{"formula": "SrMgSb", "sg": "I4/mmm", "case": "at 8 GPa", "xc": "HSE06", "volume [Å³ per atom]": 26}
{"formula": "hexagonal FeGe", "case": "-1.5% biaxial strain in the (10-10) plane", "xc": "HISS", "remark": "doubtful", "volume [Å³ per atom]": 15, "experiment": "unstrained FeGe (P213): volume 12.89 Å³/atom (diffraction)"}
{"formula": "AuPd2Sn", "sg": "I-4m2", "xc": "r²SCAN", "volume [Å³ per atom]": 17}
{"formula": "TiCoRuCu", "sg": "F-43m", "xc": "PBEsol", "volume [Å³ per atom]": 13}
{"formula": "BaMg2Sb2", "sg": "P-3m1", "xc": "r²SCAN", "volume [Å³ per atom]": 33, "experiment": "volume 31.92 Å³/atom (diffraction)"}
{"formula": "Rb2K2BeAsP", "sg": "R3m", "xc": "PBEsol", "volume [Å³ per atom]": 34}
{"formula": "Nb3C2", "sg": "P4/mbm", "xc": "SOGGA", "volume [Å³ per atom]": 12}
{"formula": "Pd8Ag", "sg": "I4/mmm", "xc": "BEEF-vdW", "volume [Å³ per atom]": 16}
{"formula": "In6P4SbAs", "sg": "Cm", "xc": "PBEsol", "volume [Å³ per atom]": 27}
{"formula": "ordered GeS0.25Se0.75", "sg": "R-3m", "xc": "PET-OMat-S (machine-learned potential)", "volume [Å³ per atom]": 22}
{"formula": "MgZn3Se2Te2", "sg": "Cm", "xc": "HSE06", "volume [Å³ per atom]": 27}
{"formula": "Y2CuPd", "sg": "Fm-3m", "xc": "r²SCAN", "volume [Å³ per atom]": 21}
{"formula": "CuGa2S4", "sg": "I-4", "xc": "HSE06", "volume [Å³ per atom]": 21}
{"formula": "Nb2WZn", "sg": "P4/mmm", "xc": "HSE06", "volume [Å³ per atom]": 16}
{"formula": "Rb2MgSiSe4", "sg": "I-42m", "xc": "HSE06", "volume [Å³ per atom]": 29}
{"formula": "GaAl3P2Bi2", "sg": "R3m", "case": "+1.5% biaxial strain in the (0001) plane", "xc": "r²SCAN", "volume [Å³ per atom]": 27}
{"formula": "Au2S2IBr", "sg": "P1", "xc": "PET-MAD-S 1.6+D3(BJ) (machine-learned potential)", "volume [Å³ per atom]": 27}
{"formula": "Ba2SeSI2", "sg": "C2", "xc": "PBEsol", "volume [Å³ per atom]": 36}
{"formula": "PtAg3", "sg": "Pm-3m", "case": "+1% biaxial strain in the (111) plane", "xc": "r2SCAN+SOC", "volume [Å³ per atom]": 17}
{"formula": "Ir2SeSF2", "sg": "Pm", "xc": "HSE06+D3", "volume [Å³ per atom]": 17}
{"formula": "NaSc2BiO6", "sg": "R3", "xc": "PBEsol", "volume [Å³ per atom]": 13}
{"formula": "RbCeS2", "sg": "R-3m", "xc": "PET-OMat-S (machine-learned potential)", "volume [Å³ per atom]": 30, "experiment": "volume 29.77 Å³/atom (293 K, diffraction)"}
{"formula": "CsKHfF6", "sg": "P312", "xc": "PET-MAD-S 1.6 (machine-learned potential)", "volume [Å³ per atom]": 23}
{"formula": "Mg2Cd2SSe3", "sg": "P3m1", "case": "-1% biaxial strain in the (11-20) plane", "xc": "WC", "volume [Å³ per atom]": 26}